Computed values

Compound & Symmetry & Case & Theory & Remark & Result & experimental value \\
\hline
MnP-type platinum silicide & - & pressure: 3 GPa & LDA & - & density of electronic states g(E) within roughly 0.2 eV on either side of the Fermi level 0.225 states/eV per atom & - \\
cubic strontium cobaltite & Pm$\bar{3}$m & cell parameters taken from CaCoO$_{3}$ & PBEsol & doubtful & total magnetic moment per atom 0.48 Bohr magnetons per atom & SrCoO3 (Pm-3m): net moment = 0.5 μB/atom (on a bulk sample) \\
15R-SiC & R3m & +1% biaxial strain in the (0001) plane & r2SCAN & - & static ε$_{r}$ 10.0 & unstrained SiC (15R, R3m): static permittivity = 9.7 (in the basal plane) \\
monoclinic ZrTiSi$_{4}$ & C2/m & ε$_{biax}$ = +0.8% in the (100) plane & PBEsol & - & lattice parameter a 13.89 angstrom; b 3.633 angstrom; c lattice constant 7.273 angstrom; ρ$_{calc}$ 4.551 g/cm³; avg. NN distance r$_{NN}$ 2.526 angstrom; minimum first-shell coordination distance d$_{min}$ of Si 2.359 angstrom & - \\
tetragonal Sr$_{6}$CN$_{2}$Te & P4/mmm & - & PBEsol & - & mean atomic volume 25.3 Å³/atom & - \\
KYSn2O6 & Amm2 & at 5 GPa & LDA & - & directional harmonic mean hole mass ⟨1/m$_{h}$*⟩⁻¹ 1.588 m0 & - \\
tetragonal Li$_{4}$SrSe$_{2}$I$_{2}$ & P4/mmm & - & PBEsol & - & m$_{e}$* 0.55 m0 & - \\
tetragonal SrSnHf$_{2}$O$_{6}$ & P4/mmm & - & PBEsol & doubtful & m$_{e}$* 0.47 m0 & - \\